TM gives Sc3Pd2PtSn3 (P-6) a near-Fermi-level density of states (DOS, window half-width ≈ 0.4 eV) of 0.395 states/eV per atom. DFT-r2SCAN predicts that HfVS2Te2 (#10) (remark: doubtful: it includes the strain energy of another functional's geometry) has a formation energy per atom of -0.98 eV atom⁻¹. PET-OMat-S (machine-learned potential) predicts that the point defect Sb_i^{×} in B6P2AsSb3 (#156) (48-atom supercell, elemental reference states) has an energy of formation of 6.71 eV. EV93 predicts that Hf3Zr3AuSb2 (#189) has a near-Fermi-level density of states (DOS, window half-width ≈ 0.2 eV) of 0.584 states/eV per atom. DFT-PBEsol gives Mg2Er (#194) a unit cell dimension a of 6.075 Å, a cell length c of 9.810 Å, a calculated density of 4.574 g/cm³, an average nearest-neighbor distance of 3.166 Å and a shortest interatomic distance d_min of 2.978 Å. Experimentally, it has a = 6, c = 9.7 Å (diffraction). DFT-r2SCAN gives a (010)-oriented surface of Rb2P2MnS6 (#14) (6.1 Å slab) a magnetic moment per atom of 0.45 μB/atom. DFT (LDA) predicts that As substituting for Si in CeMo2CSi2 (P4/mmm) (1 in 8) has a near-Fermi-level density of states (DOS, window half-width ≈ 0.4 eV) of 1.471 states/eV per atom. LC-ωPBE predicts that Rb3K3Pd3SiC5 (#157) (intermediate defect pair) has a calculated largest E_g near the Fermi energy of 4.972 eV and a calculated electronic gap between occupied and empty levels of 4.972 eV. AM05 predicts that a (10-10)-oriented surface of LiRhSe2 (#164) (9.8 Å slab) has a work function φ of 5.01 eV. DFT-r2SCAN predicts that Zr2Ni4AlSb (#12) has a cell volume per atom of 15.2 Å³ per atom. DFT-PBEsol gives Au8CuGe2 (#12) a lowest ω_opt(Γ) (< 0 if imaginary) of 26.00 cm^-1. r2SCAN+rVV10 predicts that Cu substituting for Pd in Pd3Se8 (R-3) (1 in 9) has a near-Fermi-level density of states (DOS, window half-width ≈ 0.4 eV) of 0.539 states/eV per atom.